Simulation summary

MACE-MPA-0 (machine-learned potential) predicts that HfTa$_2$NbC$_4$ [R3m, rhombohedral] has a C$_{44}$ of 232.8 GPa, a ν$_H$ of 0.246, a polycrystalline longitudinal sound velocity of 7.129 km/s, a v$_t$ (polycrystal) of 4.138 km/s and a Debye temperature (elastic) of 605.4 K.
GGA-PBE gives L12 NbCo$_3$ a C$_{44}$ of 167.8 GPa, a ν$_H$ of 0.265, a polycrystalline longitudinal sound velocity of 6.734 km/s, a v$_t$ (polycrystal) of 3.806 km/s and a Debye temperature (elastic) of 550.8 K.
SevenNet-l3i5 (machine-learned potential) predicts that RuIrCuPt [P4mm, tetragonal] has a C$_{44}$ of 72.95 GPa, a ν$_H$ of 0.340, a polycrystalline longitudinal sound velocity of 4.163 km/s, a v$_t$ (polycrystal) of 2.049 km/s and a Debye temperature (elastic) of 283.0 K.
PET-OMAD-S (machine-learned potential) gives Ti$_2$TaRu$_3$ [P4/mmm, tetragonal] a C$_{44}$ of 89.87 GPa, a ν$_H$ of 0.320, a polycrystalline longitudinal sound velocity of 5.546 km/s, a v$_t$ (polycrystal) of 2.852 km/s and a Debye temperature (elastic) of 389.2 K.
PET-OMat-S (machine-learned potential) gives ordered SnSe$_{0.5}$Te$_{0.5}$ [P4/mmm, tetragonal] (at a pressure of 1.5 GPa) a C$_{44}$ of 8.87 GPa, a ν$_H$ of 0.318, a polycrystalline longitudinal sound velocity of 3.571 km/s, a v$_t$ (polycrystal) of 1.846 km/s and a Debye temperature (elastic) of 199.1 K.
GGA-PBE predicts that Ga$_2$AlAs$_3$ [I$\bar{4}$m2, tetragonal] (constrained to the In$_2$AlAs$_3$ lattice) has a C$_{44}$ of 37.14 GPa, a ν$_H$ of 0.095, a polycrystalline longitudinal sound velocity of 4.275 km/s, a v$_t$ (polycrystal) of 2.861 km/s and a Debye temperature (elastic) of 308.6 K.
PET-OMat-S (machine-learned potential) predicts that CSi$_7$ [P$\bar{4}$m2, tetragonal] has a C$_{44}$ of 79.04 GPa, a ν$_H$ of 0.234, a theoretical Vickers hardness (H$_v$, empirical model) of 9.840 GPa, a polycrystalline longitudinal sound velocity of 8.731 km/s, a v$_t$ (polycrystal) of 5.141 km/s and a Debye temperature (elastic) of 652.6 K.
GFN1-xTB (tight binding) gives In3P2As [P3m1] a C$_{44}$ of 17.65 GPa, a ν$_H$ of 0.354, a theoretical Vickers hardness (H$_v$, empirical model) of 3.049 GPa, a polycrystalline longitudinal sound velocity of 4.256 km/s, a v$_t$ (polycrystal) of 2.024 km/s and a Debye temperature (elastic) of 225.9 K.
DFT-LDA gives Li6MgCl8 [Fm-3m] a C$_{44}$ of 24.32 GPa, a ν$_H$ of 0.234, a polycrystalline longitudinal sound velocity of 5.405 km/s, a v$_t$ (polycrystal) of 3.187 km/s and a Debye temperature (elastic) of 412.1 K.
MACE-MPA-0 (machine-learned potential) predicts that Ge$_2$SnTiO$_6$ [R3m, rhombohedral] has a C$_{44}$ of 15.16 GPa, a ν$_H$ of 0.372, a polycrystalline longitudinal sound velocity of 4.760 km/s, a v$_t$ (polycrystal) of 2.150 km/s and a Debye temperature (elastic) of 303.6 K.
GGA-PBE gives NbP [I41md] a C$_{44}$ of 106.2 GPa, a ν$_H$ of 0.258, a polycrystalline longitudinal sound velocity of 7.216 km/s, a v$_t$ (polycrystal) of 4.124 km/s and a Debye temperature (elastic) of 541.7 K. When NbP (I41md) is measured, the C44 is 109 GPa (tetragonal non-centrosymmetric, single crystal, 77 K, ultrasound pulse-echo).
SevenNet-l3i5+D3(BJ) (machine-learned potential) predicts that GeSSe [P3m1, trigonal] has a C$_{44}$ of 11.19 GPa.
PBEsol+D3(BJ) predicts that wurtzite InN [P6$_3$mc, hexagonal] (remark: doubtful) has a C$_{44}$ of 41.48 GPa, a ν$_H$ of 0.343, a theoretical Vickers hardness (H$_v$, empirical model) of 6.917 GPa, a polycrystalline longitudinal sound velocity of 5.274 km/s, a v$_t$ (polycrystal) of 2.579 km/s and a Debye temperature (elastic) of 345.7 K. In experiments on it, the Vickers hardness is 11.2 GPa and the Debye temperature is 660 K (298 K). In experiments on InN (P63mc), the C44 is 55 GPa (film, grazing-incidence inelastic x-ray scattering).
PET-OMat-S (machine-learned potential) gives Mn2SeTe [P-6m2] a C$_{44}$ of 21.18 GPa.
MACE-MPA-0 (machine-learned potential) predicts that ordered Mg$_{0.5}$Hg$_{0.5}$Te [P4/mmm, tetragonal] has a C$_{44}$ of 14.46 GPa, a ν$_H$ of 0.318, a polycrystalline longitudinal sound velocity of 3.022 km/s, a v$_t$ (polycrystal) of 1.561 km/s and a Debye temperature (elastic) of 169.8 K.
PET-MAD-S 1.6+D3(BJ) (machine-learned potential) predicts that ZrSSe [P3m1, trigonal] has a C$_{44}$ of 8.66 GPa.
SevenNet-l3i5 (machine-learned potential) predicts that HfV$_3$N$_4$ [P4/mmm, tetragonal] has a C$_{44}$ of 16.08 GPa, a ν$_H$ of 0.429, a polycrystalline longitudinal sound velocity of 7.335 km/s, a v$_t$ (polycrystal) of 2.593 km/s and a Debye temperature (elastic) of 413.4 K.
MACE-MPA-0 (machine-learned potential) gives LiInTe2 [R3m] a C$_{44}$ of 8.81 GPa.
MACE-MPA-0 (machine-learned potential) gives BaSrNb$_2$O$_6$ [P4/mmm, tetragonal] a C$_{44}$ of 53.97 GPa, a ν$_H$ of 0.308, a polycrystalline longitudinal sound velocity of 6.537 km/s, a v$_t$ (polycrystal) of 3.446 km/s and a Debye temperature (elastic) of 476.8 K.
PET-OMAD-S (machine-learned potential) predicts that PtZn [P4/mmm, tetragonal] (constrained to the NiZn lattice) has a C$_{44}$ of 210.2 GPa, a ν$_H$ of 0.357, a polycrystalline longitudinal sound velocity of 6.161 km/s, a v$_t$ (polycrystal) of 2.902 km/s and a Debye temperature (elastic) of 431.1 K.
SevenNet-0 (machine-learned potential) gives TiSiC$_2$ [P6$_3$mc, hexagonal] a C$_{44}$ of 62.62 GPa.
PET-OMat-S (machine-learned potential) gives Ba2FeTaO6 [P4/mmm] a C$_{44}$ of 96.46 GPa, a ν$_H$ of 0.235, a polycrystalline longitudinal sound velocity of 6.034 km/s, a v$_t$ (polycrystal) of 3.551 km/s and a Debye temperature (elastic) of 487.5 K.
rigid-ion Morse (force field) predicts that CoNiTi$_2$O$_6$ [R3, rhombohedral] has a C$_{44}$ of 53.92 GPa.
PET-OMAD-S (machine-learned potential) predicts that InAl$_2$Sb$_3$ [P3m1, trigonal] has a C$_{44}$ of 21.64 GPa, a ν$_H$ of 0.271, a theoretical Vickers hardness (H$_v$, empirical model) of 3.796 GPa, a polycrystalline longitudinal sound velocity of 4.083 km/s, a v$_t$ (polycrystal) of 2.290 km/s and a Debye temperature (elastic) of 242.0 K.
MACE-MPA-0 (machine-learned potential) gives Ca$_3$TiO$_5$ [I4/mcm, tetragonal] a C$_{44}$ of 28.55 GPa, a ν$_H$ of 0.309, a polycrystalline longitudinal sound velocity of 6.450 km/s, a v$_t$ (polycrystal) of 3.393 km/s and a Debye temperature (elastic) of 472.6 K.
GGA-PBEsol predicts that rock-salt InAs [Fm$\bar{3}$m, cubic] has a C$_{44}$ of 16.43 GPa, a ν$_H$ of 0.326, a polycrystalline longitudinal sound velocity of 3.975 km/s, a v$_t$ (polycrystal) of 2.019 km/s and a Debye temperature (elastic) of 238.3 K. Experimentally, InAs (F-43m) has a Poisson's ratio of 0.28 (polycrystal), a longitudinal speed of sound of 4.35 km/s and a transverse speed of sound of 2.35 km/s. Experimentally, InAs (sphalerite, F-43m) has a Debye temperature of 249 K (0 K).
GGA-PBEsol predicts that ordered GaAs$_{0.5}$Sb$_{0.5}$ [P3m1, trigonal] has a C$_{44}$ of 30.64 GPa, a ν$_H$ of 0.251, a theoretical Vickers hardness (H$_v$, empirical model) of 5.265 GPa, a polycrystalline longitudinal sound velocity of 4.386 km/s, a v$_t$ (polycrystal) of 2.529 km/s and a Debye temperature (elastic) of 283.7 K.
PET-OMat-S (machine-learned potential) predicts that ordered Ti$_{0.5}$Hf$_{0.5}$C [P6$_3$mc, hexagonal] has a C$_{44}$ of 96.87 GPa and a ν$_H$ of 0.374.
GGA-PBEsol predicts that antifluorite Rh$_2$P has a C$_{44}$ of 52.46 GPa, a ν$_H$ of 0.336, a polycrystalline longitudinal sound velocity of 6.263 km/s, a v$_t$ (polycrystal) of 3.115 km/s and a Debye temperature (elastic) of 432.8 K.
GGA-PBEsol predicts that ordered SnTe$_{0.75}$Se$_{0.25}$ [R3m, rhombohedral] (constrained to the Ge$_4$Te$_3$Se lattice) has a C$_{44}$ of 79.60 GPa, a ν$_H$ of 0.354, a polycrystalline longitudinal sound velocity of 4.197 km/s, a v$_t$ (polycrystal) of 1.996 km/s and a Debye temperature (elastic) of 227.6 K.
MACE-MPA-0+D3(BJ) (machine-learned potential) predicts that Lu$_2$InGaO$_6$ [P$\bar{3}$m1, trigonal] has a C$_{44}$ of 53.10 GPa and a ν$_H$ of 0.426.
rigid-ion Morse (force field) predicts that Mg$_4$MnO$_5$ [I4/mmm, tetragonal] has a C$_{44}$ of 97.31 GPa.